Calculated properties

[vdW-DF-cx] Ge2SeTe in P21/m, sheet, 1 layer (remark: doubtful): electron effective mass = 0.36 mₑ
[r²SCAN+rVV10] B5P3As2 in Imm2, S substituting for P (site 2 of 2), 1 in 9: calculated max. energy gap near EF = 1.098 eV, calculated energy of the lowest unoccupied state relative to the highest occupied state = 0.000 eV
[vdW-DF-C09] CoCu2Al in R-3m, point defect V_{Cu}[0], 36-atom cell, from the pure elements (remark: doubtful: it includes the strain energy of another functional's geometry): formation enthalpy = 1.4 eV
[DFT (PBE)] Au3Ag2, (001) film, about 7 Å thick ({110} on the underlying cubic axes), with Cu for the outermost Ag: workfunction = 4.4 eV
[PBE+D3(BJ)] WSeTe in P-3m1, ultrathin sheet, 3 layers: ⟨dNN⟩ = 2.602 Å, thickness d from the bottommost to the topmost atom = 16.79 Å, mean layer spacing = 6.637 Å
[DFT (PBEsol)] ordered Sb2S0.5SeTe1.5, point defect V_{Sb}[0] (next to 2 S, 3 Se and 1 Te) in a sheet, 20-atom cell, from the pure elements (remark: doubtful): formation enthalpy = 1.9 eV
[DFT (PBE)] 6H-zinc(II) sulfide: unit-cell parameter a = 3.847 Å, c lattice constant = 18.87 Å [experiment: a = 3.82, c = 18.71 Å (6H)]
[MACE-MPA-0+D3(BJ) (machine-learned potential)] InAl2NP2 in P3m1: cell volume per atom = 18 Å³ per atom
[DFT (PBE)] TaW2(100) slab in Fmmm, 8.0 Å film (remark: doubtful: it includes the strain energy of another functional's geometry): E_surf = 3.7 J/m²
[CHGNet 0.3.0 (machine-learned potential)] praseodymium oxyselenide in P-3m1: cell volume per atom = 21 Å³ per atom [experiment: volume = 19.66 Å³/atom (diffraction)]
[PW91] 2H-aluminium phosphide, point defect Sb_{P}, 1 in 18 (remark: doubtful: it includes the strain energy of another functional's geometry): substitution energy = 1.4 eV
[DFT (PBE)] Sc4AlInN6(010) slab in Cmmm, 13.4 Å film: E_surf = 1.0 J/m²